r²SCAN+D3(BJ) predicts that orthorhombic Ge1 O8 Si1 Sn2 in #47 has a harmonic average of the effective mass of holes over crystal directions of 1.735 mₑ.

PBEsol gives trigonal In2 O3 in #152 (under biaxial strain of +0.5% in the (11-20) plane) a theoretical E_gap of 0.25 eV. Measurements on unstrained In2 O3 (Ia-3) find a band gap of 2.8 eV (indirect).

LDA predicts that trigonal Bi1 I1 Si1 in #156 (remark: doubtful: it includes the strain energy of another functional's geometry) has an enthalpy of formation of 0.00 eV per atom.

WC predicts that orthorhombic Si3 Sn1 in #51 (uniaxial strain ε = +4.5% along [010]) has a theoretical E_gap of 0.00 eV.

PBE+D3(BJ) gives Cd2STe in P3m1 (P3m1 order with 12% unlike pairs) an enthalpy of formation of -0.45 eV per atom.

PBE+U gives orthorhombic Co1 Cs2 Li3 O4 in #72 a magnetization M of 0.00 μ_B/atom.

RPBE+D3 predicts that Li2LaCd in Fm-3m has an elastic modulus C44 of 14.65 GPa, a Poisson's ratio (Voigt–Reuss–Hill average) of 0.319, a longitudinal wave velocity of the polycrystalline aggregate of 3.142 km/s, an aggregate shear-wave velocity V_S of 1.621 km/s and a Debye temperature from elastic constants of 186.8 K.

PBE+D3(BJ) predicts that TaW3Se5Te3 in Pm has an enthalpy of formation of -0.41 eV per atom.

HSEsol gives monoclinic Mo1 S4 W1 in #12 a theoretical E_gap of 1.30 eV. When Mo1 S4 W1 (alloy, P63/mmc) is measured, the band gap is 1.4 eV (photoluminescence at ambient conditions).

PBEsol gives monoclinic In1 Na1 O8 W2 in #3 a Na-site bond length averaged over the 6 nearest neighbours of 2.316 angstrom.

PBE+D3(BJ) gives monoclinic Bi1 Sb1 Se1 Te2 in #11 (uniaxial strain ε = -2.4% along [100]) an E_strain of 3.077 meV/atom and a uniaxial stress (tension positive) of -1.315 GPa.

PBE gives hexagonal diamond Sn in P63/mmc a density ρ of 5.410 g/cm3, a mean NN distance of 2.868 angstrom, a lattice constant a of 4.680 angstrom, a c lattice constant of 7.685 angstrom and a Sn-site bond length averaged over the 4 nearest neighbours of 2.871 angstrom. Measurements on Sn (β, white, I41/amd) find a density of 7298 kg/m³ (298 K).

PW91 gives monoclinic Cd1 Pb4 Se3 Te2 in #8 a harmonic average of the effective mass of holes over crystal directions of 0.292 mₑ.

LDA gives trigonal Si5 Sn1 in #156 a volume per atom of 21.5 Å^3/atom.

PBE predicts that Heusler FeCo2Si has a magnetization M of 1.37 μ_B/atom. Experimentally, it has a saturation moment per atom of 1.492 μB (L2_1 Heusler, 5 K, SQUID magnetometry).

GFN1-xTB (tight binding) gives cubic Co3 Ni1 Si8 in #221 (uniaxially strained by +2% along [110], zero transverse strain) an E_strain of 3.584 meV/atom and a uniaxial stress (tension positive) of 3.787 GPa.

PBEsol predicts that ZnGeN2 in R3m (-1% uniaxial strain along [0001]) has an E_strain of 1.076 meV/atom and a uniaxial stress (tension positive) of -2.864 GPa.

PBE gives tetragonal O4 Ti1 Zr1 in #115 (remark: doubtful) a CBM effective mass of 1.02 mₑ.

PET-OMat-S (machine-learned potential) predicts that a nanosheet of Ga1 Te1 has an enthalpy of formation of -0.37 eV per atom.

LAK gives monoclinic Ge3 Pb1 Sn4 in #6 ([010]–[001] shear strain: +0.75%) a DOS near E_F (about ±0.2 eV) of 0.049 states/eV per atom.

PBEsol predicts that WC-type TaN (under biaxial strain of +2.4% in the (0001) plane) has a lowest Γ-point phonon frequency excluding acoustic modes (imaginary reported as negative) of 502.7 cm^-1.

LAK predicts that a nanosheet of O3 Tl4 has a theoretical direct band gap of 1.699 eV.

PBE+D3(BJ) predicts that rhombohedral Al1 Bi1 O3 in #148 has a theoretical E_gap of 2.90 eV.

PBE predicts that tetragonal C2 Mn1 Tm2 in #127 has an enthalpy of formation of 0.00 eV per atom.

PBE+D3(BJ) predicts that BiVAs2Cl2 in Pm has a Bi-site bond length averaged over the 6 nearest neighbours of 3.025 angstrom.

PET-MAD-S 1.6 (machine-learned potential) gives tetragonal Al1 Ga1 Hg1 Se4 in #82 a Hill-averaged shear modulus G_H of 21.16 GPa, a polycrystalline Young's modulus (Hill) of 53.29 GPa, an elastic modulus C11 of 54.57 GPa, an elastic modulus C12 of 23.28 GPa, an elastic modulus C13 of 30.53 GPa and an elastic modulus C33 of 54.69 GPa.

PET-OMat-S (machine-learned potential) predicts that RuCoSi4 in R-3m (remark: without LO-TO splitting) has a highest-frequency Γ mode without LO–TO splitting of 335 cm^-1.

HSE06@PBE gives monoclinic Al2 As3 Ga2 P1 in #8 (uniaxially strained by +2% along [100], zero transverse strain) a theoretical E_gap of 1.73 eV.

PBE predicts that tetragonal N5 Ti4 Zr1 in #87 (uniaxial strain ε = -1.2% along [100]) has a DOS near E_F (about ±0.2 eV) of 0.427 states/eV per atom, an E_strain of 2.249 meV/atom and a uniaxial stress (tension positive) of -5.939 GPa.

PBEsol gives Y5Ni2Bi in I4/mcm (+2.4% biaxial strain in the (001) plane) a theoretical E_gap of 0.00 eV.

LDA predicts that TiC in P63/mmc has a DOS near E_F (about ±0.2 eV) of 0.125 states/eV per atom and a relative energy (rocksalt phase = 0) of 319.5 meV/atom.

PBE predicts that rhombohedral Al1 Ga3 O6 in #146 (under biaxial strain of -3% in the (0001) plane) has a theoretical direct band gap of 3.497 eV. Experiment gives Al0.5Ga1.5O3 (alloy, monoclinic beta, C2/m) a band gap of 5.15 eV (film, XPS energy loss onset).